{"formula": "EuZnSn", "sg": "No. 186", "xc": "r²SCAN+rVV10", "ρ [g/cm^3]": 7.63, "E_hull (compound itself excluded from the hull) [meV per atom]": -48, "atomisation energy per atom [eV atom⁻¹]": 3.17, "DOS at E_F [per eV per atom]": 0.19}
{"formula": "Ir₃HgB₂", "sg": "No. 191", "xc": "DFT-r2SCAN", "bulk modulus B_0 [GPa]": 255}
{"formula": "Ac₂S₃ (actinium sulfide)", "sg": "No. 62", "xc": "DFT-HSE06", "computed min. direct gap [eV]": 2.11}
{"formula": "Ti₂Al", "sg": "No. 194", "xc": "DFT-r2SCAN", "ρ [g/cm^3]": 4.13, "atomisation energy per atom [eV atom⁻¹]": 4.66, "DOS at E_F [per eV per atom]": 1.005}
{"formula": "Cs2PoCl6", "sg": "Fm-3m", "xc": "the RPA on formation and cohesion (on PBEsol's orbitals)", "RPA energy of formation ΔE_f [eV atom⁻¹]": -1.55, "atomisation energy per atom within the random phase approximation (RPA) [eV atom⁻¹]": 2.64}
{"formula": "HfTiO4", "sg": "P2/c", "xc": "DFT-HSE06", "computed min. direct gap [eV]": 5.03, "ρ [g/cm^3]": 7.29, "E_hull (compound itself excluded from the hull) [meV per atom]": 27, "observed": "HfTiO4 (Pbcn): density 7.21 g/cm³"}
{"formula": "LiOH·3H2O", "sg": "P1", "xc": "r²SCAN+rVV10", "ρ [g/cm^3]": 1.60, "E_hull (compound itself excluded from the hull) [meV per atom]": 40, "atomisation energy per atom [eV atom⁻¹]": 3.64}
{"formula": "CrSi₂ (chromium disilicide)", "sg": "No. 181", "xc": "DFT-r2SCAN", "volume [Å^3/atom]": 12, "observed": "volume 12.02 Å³/atom (diffraction)"}
{"formula": "La₄Eu₃Rh₄Te₅", "sg": "No. 166", "xc": "DFT-PBE", "ΔE_f [eV atom⁻¹]": -1.3}
{"formula": "WMoOBr7", "sg": "P1", "xc": "r²SCAN+rVV10", "volume [Å^3/atom]": 30}
{"formula": "LiFeF₄", "sg": "No. 109", "xc": "r²SCAN+U", "magnetization M [μB per atom]": 0.0}
{"formula": "MnPoO₃", "sg": "No. 62", "xc": "DFT-r2SCAN", "volume [Å^3/atom]": 13}
{"formula": "rock salt thorium monocarbide", "xc": "DFT-r2SCAN", "shear modulus of elasticity [GPa]": 78, "E [GPa]": 198}
{"formula": "Sr2CrRuO6", "sg": "Fm-3m", "xc": "DFT-PBE", "magnetization M [μB per atom]": 0.0}
{"formula": "ThOsBr", "sg": "P-3m1", "xc": "r²SCAN+rVV10", "remark": "the magnetic order is undecided", "magnetization M [μB per atom]": 0.1}
{"formula": "BaPtTe₂", "sg": "No. 63", "xc": "r²SCAN+rVV10", "ρ [g/cm^3]": 7.32, "atomisation energy per atom [eV atom⁻¹]": 4.39, "DOS at E_F [per eV per atom]": 0.135}